compound & symmetry & case & expt. & theory & bulk modulus [GPa] \\
\hline
Zn3Ni4Fe & #123 & - & - & SevenNet-l3i5 (machine-learned potential) & 153 \\
Bi3Mg4K & #123 & - & - & DFT (PBEsol) & 23 \\
Zn2BaP2 & #164 & - & - & DFT (PBEsol) & 67 \\
AuCs5O2Te & #123 & - & - & SevenNet-l3i5 (machine-learned potential) & 16 \\
ScB6As7 & #146 & in the AlB6As7 lattice & - & GFN1-xTB (tight binding) & 117 \\
strontium molybdate & #141 & - & SrMoO4 (scheelite, I41/a): bulk modulus 71 GPa (powder, 300 K, high-pressure x-ray diffraction) & hybrid DFT (HSE06) & 63 \\
InFe2Nb2 & #127 & - & - & MACE-MPA-0 (machine-learned potential) & 142 \\
KCsTeF6 & #149 & - & - & SevenNet-l3i5 (machine-learned potential) & 19 \\
HfLaPO6 & #149 & - & - & DFT (r2SCAN) & 166 \\
ZnBa3S4 & #167 & - & - & DFT (PBEsol) & 45 \\
HfNb3N2 & P4mm & on the lattice of HfW3N2 & - & DFT (PBEsol) & 311 \\
La2Ni3MnGa4 & P-4m2 & - & - & DFT (PBEsol) & 101 \\
ordered InP0.6Sb0.4 & #44 & - & - & PET-MAD-S 1.6 (machine-learned potential) & 54 \\
PdRuP & #216 & - & - & hybrid DFT (HSE06) & 241 \\
LiSiNO & #59 & - & - & MACE-MPA-0 (machine-learned potential) & 153 \\
AuK5P2 & #166 & - & - & DFT (r2SCAN) & 23 \\
MgPd5Hg2 & I4/mmm & - & - & PET-MAD-S 1.6 (machine-learned potential) & 121 \\
Ni3NbGe2 & #194 & - & - & PET-OMat-S (machine-learned potential) & 178 \\
Bi2S3O10 & #15 & - & - & MACE-MPA-0 (machine-learned potential) & 33 \\
titanium nickel tin & #216 & in the ZrNiSn lattice & unstrained TiNiSn (F-43m): bulk modulus 124.9 GPa & SevenNet-0 (machine-learned potential) & 73 \\
InAg7 & #47 & in the Ag7Al lattice & - & PET-OMAD-S (machine-learned potential) & 133 \\
RbIF & #139 & in the CsIF lattice & - & DFT (PBEsol) & 10 \\
CuAgSb2Se4 & Pmn21 & - & - & MACE-MPA-0 (machine-learned potential) & 31 \\
Ti5Ru6Al & Immm & - & - & DFT (r2SCAN) & 230 \\